DFT results

With bond-order (force field), we obtain for wurtzite CdSe a volume of 27.6 Å³/atom. In the lab, it shows a volume of 28.05 Å³/atom (diffraction).

With r²SCAN, we obtain for Ni8PtPdCo2 (space group C2/m, no. 12) a volume of 11.5 Å³/atom.

Calculations on In2Zn2MgO6 (space group Cm, no. 8) with MACE-MPA-0+D3(BJ) (machine-learned potential) yield a volume of 13.0 Å³/atom.

With optB88-vdW, we obtain for Sn2Te (space group P21/m, no. 11) a volume of 38.5 Å³/atom.

With r²SCAN, we obtain for ZnHgSSe (space group Pm, no. 6) a volume of 24.2 Å³/atom.

With GGA-PBEsol, we obtain for NbZrHf2N4 (space group I-4m2, no. 119) a volume of 11.3 Å³/atom.

With r²SCAN, we obtain for CdAl2Ag3Ba3Ge6 (space group F222, no. 22) a volume of 23.0 Å³/atom.

With HSE, we obtain for V2O5 (space group P-1) (remark: doubtful: it relaxed to a cell whose proportions differ from the given one's by over 8%) a volume of 13.6 Å³/atom. In the lab, V2O5 (Pmmn) shows a volume of 12.91 Å³/atom (diffraction).

With GGA-PBEsol, we obtain for ZnMgSr4As4 (space group Cm, no. 8) a volume of 27.3 Å³/atom.

Calculations on ZrSeTe (space group C2/m, no. 12) with r²SCAN+D3(BJ) yield a volume of 28.5 Å³/atom.

With HSE, we obtain for ZnCd4S4Te (space group Imm2, no. 44) a volume of 26.0 Å³/atom.

With Stillinger-Weber (force field), we obtain for ZnCd4Se3S2 (space group C2, no. 5) a volume of 25.5 Å³/atom.

With GGA-PBEsol, we obtain for Ta2Ti (space group I4/mmm, no. 139) a volume of 17.2 Å³/atom.

Calculations on Sc4Cu5Ag (space group Amm2) with MACE-MPA-0 (machine-learned potential) yield a volume of 16.7 Å³/atom.

With PET-MAD-S 1.6+D3(BJ) (machine-learned potential), we obtain for In8Al2As8BiSb (space group Pm) a volume of 28.4 Å³/atom.

Calculations on Al3ZnSr2 (space group Cm, no. 8) with r²SCAN yield a volume of 24.7 Å³/atom.

With r²SCAN+D3(BJ)-ATM, we obtain for CuCaSrN (space group Cmcm, no. 63) a volume of 21.0 Å³/atom.

Calculations on Y8Co3IrPd2 (space group Pm) with r²SCAN yield a volume of 22.0 Å³/atom.

Calculations on La4YGa5 (space group P4/mmm) with r²SCAN+SOC yield a volume of 25.9 Å³/atom.

With GGA-PBEsol, we obtain for CaPdAg (space group Imma) a volume of 19.6 Å³/atom.

Calculations on Co2V3Zr (space group Fmm2, no. 42) with GGA-PBEsol yield a volume of 13.5 Å³/atom.

Calculations on Pt2Mg4YSr (space group Pm, no. 6) with r²SCAN yield a volume of 23.0 Å³/atom.

With r²SCAN, we obtain for CrTiC (space group R3m, no. 160) a volume of 11.3 Å³/atom.

With PET-MAD-S 1.6 (machine-learned potential), we obtain for HfPd2P2 (space group P-3m1) a volume of 16.4 Å³/atom.